PBE+D3 predicts that trigonal MgGeN2(11-20) [P3m1] (film 6.4 angstroms in thickness) has a calculated smallest direct gap of 1.148 eV. Experimentally, MgGeN2 (Pna21) has a band gap of 4.28 eV (film, optical transmittance).